According to DFT (LDA), CrMo$_{2}$SiN$_{2}$ in P4mm, No. 99 has a density of states within about 0.2 eV of the Fermi level of 0.490 states/eV per atom. At the DFT-r2SCAN level, luzonite Cu$_{3}$AsS$_{4}$ (external pressure of 1.5 GPa) shows a volume of 17.8 Å³/atom. Experiment gives Cu3AsS4 (Pmn21) at ambient pressure a volume of 18.27 Å³/atom (diffraction). At the rVV10 level, C$_{4}$H$_{9}$N$_{7}$ in P2$_{1}$/m, No. 11 (external pressure of 8 GPa) shows a volume of 7.0 Å³/atom. Experiment gives C4H9N7 (P21/m) at ambient pressure a volume of 9.42 Å³/atom (273 K, diffraction). At the revTPSS level, Ag$_{3}$CuTl$_{4}$Te$_{8}$ in P$\bar{4}$, No. 81 (remark: doubtful: it includes the strain energy of another functional's geometry) shows a formation energy of -0.01 eV/atom. According to MS-PBEl, Ga$_{2}$In$_{2}$B$_{2}$AsSb$_{5}$ in Pmm2, No. 25 (external pressure of 3 GPa) has a density of states within about 0.4 eV of the Fermi level of 0.049 states/eV per atom. At the DFT (LDA) level, MnSTe in P-6m2 (remark: not the ground state) shows a density of states within about 0.2 eV of the Fermi level of 0.896 states/eV per atom, a spin polarisation near the Fermi level of -31.79 % and a largest spin moment on one atom of 2.978 μB. According to PET-MAD-S 1.6 (machine-learned potential), CdSr4O5 in C2/m has a lowest optical phonon at the zone centre (negative if imaginary) of 72.56 cm⁻¹. According to DFT-r2SCAN, WAg$_{2}$Ni$_{2}$ in C2/m, No. 12 (-2% biaxial strain parallel to (001)) has a lattice constant a of 8.543 Å, a lattice constant b of 3.252 Å, a lattice constant c of 6.738 Å, a density of 12.04 g/cm³, a mean distance to the nearest neighbour of 2.505 Å and a shortest distance from W to its first shell of neighbours of 2.462 Å. At the RPA@r2SCAN level, La$_{2}$PbHfO$_{6}$ in R3, No. 146 shows a formation energy of -3.12 eV/atom. According to optB88-vdW, SrScPt$_{2}$Ga$_{2}$ in P$\bar{3}$m1, No. 164 has a formation energy of -1.02 eV/atom. At the DFT-r2SCAN level, delafossite CuInO$_{2}$ ([1$\bar{1}$00]–[11$\bar{2}$0] shear strain: +1.5%) shows an energy relative to the unstrained cell of 0.523 meV/atom and a shear stress of 0.818 GPa. According to HSE06+D3, C$_{6}$H$_{4}$F$_{4}$Br$_{2}$As$_{2}$ in P$\bar{1}$, No. 2 has a mean electron effective mass of 2.67 m_e. According to r2SCAN+rVV10, PbSnSSe in Pmm2, No. 25 has a lattice constant a of 4.190 Å, a lattice constant b of 4.236 Å, a lattice constant c of 11.75 Å, a density of 6.960 g/cm³ and a mean distance to the nearest neighbour of 2.698 Å. At the MACE-MPA-0 (machine-learned potential) level, Sr2Hf2ZrO8 in C2/m shows a shear modulus (Hill average) of 41.93 GPa, a Young's modulus (Hill average) of 110.8 GPa, a Poisson's ratio (Hill average) of 0.321, a longitudinal speed of sound in a polycrystal of 5.086 km/s, a transverse speed of sound in a polycrystal of 2.613 km/s and an elastic Debye temperature of 348.5 K. At the r2SCAN+rVV10 level, TiPt$_{7}$ in P$\bar{6}$m2, No. 187 (remark: doubtful: it includes the strain energy of another functional's geometry) shows a formation energy of -0.41 eV/atom. At the DFT-PBEsol level, MgScAlTe4 in I-4 shows a static dielectric constant of 10.5. At the DFT-PBEsol level, Na$_{3}$InCl$_{6}$ in R$\bar{3}$, No. 148 (remark: without LO-TO splitting) shows a highest zone-center phonon frequency of 274 cm-1. According to PET-OMat-S (machine-learned potential), Al$_{2}$B$_{4}$As$_{3}$PSb$_{2}$ in Cm, No. 8 (-3% axial strain in the [010] direction) has a volume of 17.9 Å³/atom. At the DFT-PBEsol level, Ge$_{2}$Si$_{3}$C$_{2}$ in R3m, No. 160 shows a volume of 14.7 Å³/atom. According to DFT-PBEsol, CeAuGe in P6$_{3}$mc, No. 186 (-1.6% biaxial strain parallel to (11$\bar{2}$0)) has a net magnetic moment of 0.33 μB/atom. At the DFT-HSE06 level, Mg2Pb3S3Se2 in Imm2 (at 6 GPa) shows a volume of 22.2 Å³/atom. According to PET-OMat-S (machine-learned potential), Rh$_{2}$Ag in P$\bar{3}$m1, No. 164 has a volume of 15.2 Å³/atom. According to DFT-HSE06, ZrTiV$_{3}$Pt in R3m, No. 160 has a formation energy of -0.44 eV/atom. According to AK13, CdZn$_{3}$O$_{4}$ in R$\bar{3}$m, No. 166 has a calculated band gap of 1.17 eV. Measurements on CdZn3O4 (alloy, P63mc) find a band gap of 2.46 eV (film, near-band-edge luminescence). At the DFT-r2SCAN level, LaTiNi in Pnma, No. 62 shows a calculated band gap of 0.00 eV. According to DFT-r2SCAN, Sr$_{2}$CaBi$_{2}$ in Cmc2$_{1}$, No. 36 (+3% biaxial strain parallel to (001)) (remark: doubtful: it relaxed to a cell whose proportions differ from the given one's by over 8%) has a volume of 39.1 Å³/atom. At the DFT-HSE06 level, La$_{5}$As$_{4}$Bi in I4/mmm, No. 139 (remark: doubtful: it includes the strain energy of another functional's geometry) shows a formation energy of -1.70 eV/atom. According to DFT-HSE06, CsKInBi in R3m, No. 160 (external pressure of 2 GPa) has a mean electron effective mass of 0.36 m_e. At the DFT-PBEsol level, Li2CaMgBr6 in R3 (on the lattice of Li2CaMgCl6) shows a mean distance to the nearest neighbour of 2.517 Å and a mean distance from the Br site to its 4 nearest neighbours of 2.597 Å. According to DFT-r2SCAN, Mg4RuCu3 in P4/mmm has a formation energy of 0.00 eV/atom. According to DFT-PBEsol, Ba$_{2}$CaWO$_{6}$ in Fm$\bar{3}$m, No. 225 has a density of 6.743 g/cm³, a mean distance to the nearest neighbour of 2.167 Å, a lattice constant a of 8.367 Å and a mean distance from the Ca site to its 6 nearest neighbours of 2.257 Å. In the lab, it shows a = 8.388 Å. According to OFR2, NbAl3CN3 in P3m1 has a volume of 9.5 Å³/atom.